DFT results

With DFT (PBEsol), we obtain for MnFe2Co in Pmmm (-0.75% uniaxial strain along [100]) a density of states within about 0.2 eV of the Fermi level of 0.964 states/eV per atom, a mean Fermi velocity of 2.525 10⁵ m/s, a spin polarisation near the Fermi level of 53.26 %, a largest spin moment on one atom of 2.498 μB, an energy relative to the unstrained cell of 0.317 meV/atom and a uniaxial stress, positive in tension of -1.348 GPa.

With DFT (PBE), we obtain for ReWS4 in Pm a density of states within about 0.2 eV of the Fermi level of 0.447 states/eV per atom.

With DFT (PBEsol), we obtain for PbAl$_7$ intermetallic in #123 (remark: doubtful) a density of states within about 0.2 eV of the Fermi level of 0.403 states/eV per atom.

Calculations on fluorite-type CoSi$_2$ in #225 (-1% uniaxial strain along [111]) with r2SCAN meta-GGA yield a density of states within about 0.2 eV of the Fermi level of 0.328 states/eV per atom and a mean Fermi velocity of 7.815 10⁵ m/s.

With r2SCAN+D3(BJ), we obtain for ZnSnPBi in #25 a density of states within about 0.2 eV of the Fermi level of 0.145 states/eV per atom.

With DFT (PBE), we obtain for NiAs-type TiTe a density of states within about 0.2 eV of the Fermi level of 0.723 states/eV per atom and a mean Fermi velocity of 2.050 10⁵ m/s.

With DFT (PBE), we obtain for Au2PbPSb in Amm2 (+4.5% biaxial strain in the (001) plane) a density of states within about 0.2 eV of the Fermi level of 0.480 states/eV per atom, an energy relative to the unstrained cell of 26.81 meV/atom and a mean in-plane stress, positive in tension of 3.023 GPa.

With DFT (PBE), we obtain for ordered In$_{0.5}$Ga$_{0.5}$ in #12 a density of states within about 0.2 eV of the Fermi level of 0.398 states/eV per atom and a mean Fermi velocity of 13.77 10⁵ m/s.

With GFN1-xTB (tight binding), we obtain for Si$_5$CGe$_4$ in #160 a density of states within about 0.2 eV of the Fermi level of 0.063 states/eV per atom.

Measurements on Al2Cu (I4/mcm) find a shear modulus of 41.4 GPa (4.2 K, ultrasonic pulse-echo). Measurements on Al2Cu (body-centred tetragonal, I4/mcm) find a Young's modulus of 105 GPa. With DFT (PBEsol), we obtain for Al$_2$Cu intermetallic in #123 a density of states within about 0.2 eV of the Fermi level of 0.294 states/eV per atom, a shear modulus (Hill average) of 55.50 GPa, a Young's modulus (Hill average) of 140.1 GPa, an elastic constant C11 of 200.6 GPa, an elastic constant C12 of 20.35 GPa and an elastic constant C13 of 70.30 GPa.

With LAK, we obtain for WP$_2$ (tungsten phosphide) in #12 (+1% biaxial strain in the (010) plane) a density of states within about 0.2 eV of the Fermi level of 0.234 states/eV per atom.

With DFT (PBE), we obtain for an isolated sheet of NbWS$_4$ (niobium tungsten sulfide) (+0.8% biaxial strain in its plane) a density of states within about 0.2 eV of the Fermi level of 0.435 states/eV per atom, an energy relative to the unstrained cell of 1.454 meV/atom and a mean in-plane stress, positive in tension of 1.209 N/m.

Calculations on TaMoSe$_4$ (tantalum molybdenum selenide) in #187 with PBE+D3(BJ) yield a density of states within about 0.2 eV of the Fermi level of 0.441 states/eV per atom.

Calculations on Co3Pd3In2Bi2 in Pmm2 (on the lattice of Co3Ag3In2Bi2) with DFT (PBEsol) yield a density of states within about 0.2 eV of the Fermi level of 0.889 states/eV per atom, a spin polarisation near the Fermi level of -29.39 % and a largest spin moment on one atom of 1.447 μB.

With DFT (PBE), we obtain for WTi$_4$C$_5$ (tungsten titanium carbide) in #166 (+3% biaxial strain in the (10-10) plane) a density of states within about 0.2 eV of the Fermi level of 0.246 states/eV per atom, an energy relative to the unstrained cell of 31.65 meV/atom and a mean in-plane stress, positive in tension of 15.81 GPa.

With DFT-LDA, we obtain for Ba$_3$Al$_2$Si$_2$ (barium aluminum silicide) in #71 (+1% biaxial strain in the (001) plane) a density of states within about 0.2 eV of the Fermi level of 0.468 states/eV per atom.

With vdW-DF-C09, we obtain for ordered CdS$_{0.2}$Te$_{0.8}$ in #139 a density of states within about 0.2 eV of the Fermi level of 0.348 states/eV per atom.

With DFT (PBEsol), we obtain for FeCo$_2$ intermetallic in #12 a density of states within about 0.2 eV of the Fermi level of 0.931 states/eV per atom, a spin polarisation near the Fermi level of -49.68 % and a largest spin moment on one atom of 2.452 μB.

Experimentally, Fe (Im-3m) at ambient pressure has an ordered moment of 2.2 μB (for Fe, polarized neutron diffraction) and a plasma energy of 4.1 eV. With DFT (PBE), we obtain for bcc Fe (at 4 GPa) a density of states within about 0.2 eV of the Fermi level of 0.939 states/eV per atom, a mean Fermi velocity of 3.986 10⁵ m/s, a spin polarisation near the Fermi level of 47.21 %, a largest spin moment on one atom of 2.256 μB, a Drude plasma energy (mean over directions) of 6.698 eV and a resistivity times mean free path, ρλ (mean over directions) of 5.452 10⁻¹⁶ Ω m².

Calculations on rock-salt InTe (-2% uniaxial strain along [001]) with PW91 yield a density of states within about 0.2 eV of the Fermi level of 0.500 states/eV per atom and a mean Fermi velocity of 9.085 10⁵ m/s.

With DFT (PBEsol), we obtain for L11 PtPd a density of states within about 0.2 eV of the Fermi level of 1.837 states/eV per atom and a mean Fermi velocity of 3.492 10⁵ m/s.

With r2SCAN meta-GGA, we obtain for CrTaS4 in P-6m2 (+1.5% biaxial strain in the (0001) plane) a density of states within about 0.2 eV of the Fermi level of 0.443 states/eV per atom.

With rev-vdW-DF2, we obtain for ZrTiMoSi6 in P2 a density of states within about 0.2 eV of the Fermi level of 0.269 states/eV per atom.

With AM05, we obtain for PtPdGeSi in #11 a density of states within about 0.2 eV of the Fermi level of 0.279 states/eV per atom.